Computed values

crystal, symmetry, system, method, remark, result, lab value
lithium ruthenium bismuth oxide LiRuBi₂O₆, No. 146, -, PBEsol, "not the ground state; doubtful: the moment doesn't fit the electron count, so bands are partly filled on this k-mesh", N(E) within ~0.4 eV of EF 0.288 states/eV per atom; electron spin polarization in an energy window around EF 2.71 %; maximum atom-resolved spin moment 1.299 μB, -
A15 Nb3Si, Pm-3n, "Sb substituting for Si, 1 in 8", r²SCAN, -, substitutional energy 0.32 eV, -
Rh-Cu compound RhCu₈, No. 139, "(110) face, 5.4 Å thin film", PBEsol, -, specific surface energy 1.87 J/m^2, -
Ti-Mo-Al compound Ti₃MoAl₂, No. 164, "neutral molybdenum antisite on the aluminum site, 54-atom cell, chemical potentials of the pure elements", PBEsol, -, formation energy 0.35 eV, -
Zr-V-Ir compound Zr₂V₃Ir, No. 194, "(101̄0) face, 8.9 Å thin film", r²SCAN, -, average nearest-neighbour interatomic distance 2.607 angstrom; film thickness t from the outermost nuclear positions 7.312 angstrom; minimum interatomic distance 2.362 angstrom, -
V, Im-3m, "(111) surface, 3.4 Å film", r2SCAN-L, -, N(E) within ~0.2 eV of EF 1.094 states/eV per atom, -
iron tungsten boride FeW₃B₄, No. 7, -, MACE-MPA-0 (machine-learned potential), -, incompressibility 327 GPa, -
Y₅CS₅(100), No. 12, 11.5 Å thin film, HSE06, doubtful: it includes the strain energy of another functional's geometry, specific surface energy 1.33 J/m^2, -
Ba2CaPt7Al2, R-3m, "neutral Al vacancy, 48-atom cell", TM, -, N(E) within ~0.4 eV of EF 0.401 states/eV per atom, -
yttrium carbide YC₂, No. 12, -, HSE06, -, N(E) within ~0.4 eV of EF 0.078 states/eV per atom, -
calcium ruthenium cobalt boride Ca₂Ru₃CoB₄, No. 115, "substitutional carbon impurity at the boron site (next to 4 Ru), 1 in every 16 substituted", BEEF-vdW, -, N(E) within ~0.4 eV of EF 0.449 states/eV per atom, -
Rh-Au compound RhAu₈, No. 139, "(100) face, 8.6 Å thin film", vdW-DF3-opt1, doubtful, N(E) within ~0.2 eV of EF 0.475 states/eV per atom, -
Mg-Ag-In compound Mg₂Ag₂In, -, "(100) slab, thickness: approx. 8 Å, indexing: ordered cell", HISS, -, calculated electronic band gap 0.00 eV, -
Pd-Cu-In compound Pd₂CuIn₄, No. 166, "neutral missing indium atom (6-fold site), 28-atom cell, chemical potentials of the pure elements", optPBE-vdW, doubtful: it includes the strain energy of another functional's geometry, formation energy 1.64 eV, -
barium zinc silicide BaZnSi, No. 194, -, r²SCAN, -, volume per atom 26.9 Å^3/atom, volume 26.90 Å³/atom (diffraction)
CdZn2STeSe, Cm, -, rVV10, -, mh* (harmonic average over directions) 0.174 m₀, -
palladium nickel boride PdNi₃B₂, No. 42, "(110) face, 5.6 Å thin film", r²SCAN, -, workfunction 4.88 eV, -
AsP, No. 11, "substitutional germanium impurity at the arsenic site, 1 in every 16 substituted", MACE-MPA-0 (machine-learned potential), doubtful: it includes the strain energy of another functional's geometry, substitutional energy 0.29 eV, -
PdNi7, Fm-3m, "neutral Ni-on-Pd antisite, 32-atom cell", PBEsol, -, N(E) within ~0.4 eV of EF 1.532 states/eV per atom; electron spin polarization in an energy window around EF -64.36 %; maximum atom-resolved spin moment 0.704 μB, -
Zr5VRu4, P4/mmm, "(110) surface, 4.6 Å film", HSE06, not the ground state; doubtful, workfunction 3.83 eV, -
lithium thallium selenide LiTlSe₂, No. 122, -, r²SCAN, -, a 6.019 angstrom; lattice parameter c 12.06 angstrom, -
ordered MgSe₀.₅Te₀.₅, No. 156, -, r²SCAN, -, incompressibility 43 GPa, -
GaScSi₂O₇, No. 5, -, PBEsol, -, mh* (harmonic average over directions) 2.093 m₀; GH 70.95 GPa; VRH Young's modulus 186.9 GPa; ω_max(Γ) of the simulation cell 1116 cm-1; Voigt-Reuss-Hill Poisson ratio ν_VRH 0.317; isotropic aggregate VP 8.221 km s⁻¹, -
W₂Nb₂Ge₃Si₅, No. 25, "substitutional arsenic impurity at the germanium site (site 2 of 3), 1 in every 6 substituted", r²SCAN, -, substitutional energy -0.20 eV, -
ordered Hf₀.₂Ti₀.₈C(110), No. 139, 4.4 Å thin film, r²SCAN, -, workfunction 3.57 eV, -
zinc tungsten nitride Zn₃WN₄, No. 31, "substitutional phosphorus impurity at the nitrogen site (site 3 of 3), 12.5% P doping", N12-SX, -, calculated largest gap near EF 2.811 eV; calculated HOMO-LUMO energy gap ΔEHL 2.811 eV, "undoped Zn3WN4 (Pmn21): band gap 4.0 eV (powder, diffuse reflectance)"
V-Pd-Al compound VPd₁₄Al, No. 123, "neutral vanadium antisite on the palladium site (site 4 of 5), 32-atom cell, chemical potentials of the pure elements", r²SCAN, -, formation energy -0.99 eV, -
Ge2Si5, I-4m2, "Sn substituting for Ge (site 2 of 2), 25% Sn", mTASK, -, calculated largest gap near EF 0.808 eV; calculated HOMO-LUMO energy gap ΔEHL 0.808 eV, -
Al2PAs, Pmn21, "(100) surface, 9.8 Å film", HSE06, -, calculated electronic band gap 2.44 eV, -
Ti8AlSb2, C2/m, -, PET-MAD-S 1.6 (machine-learned potential), -, lowest zone-center optical phonon frequency (negative if imaginary) 84.26 cm-1, -
W-Co-Pt compound WCoPt₂, No. 139, "(100) face, 3.8 Å thin film", HSE03, -, net magnetic moment μ 0.48 Bohr magnetons per atom, -
Mg-Ti-Rh compound MgTi₂Rh₃, No. 123, "neutral missing rhodium atom (next to 4 Mg, 6 Rh and 4 Ti), 24-atom cell, chemical potentials of the pure elements", PET-OMAD-S (machine-learned potential), -, formation energy 2.22 eV, -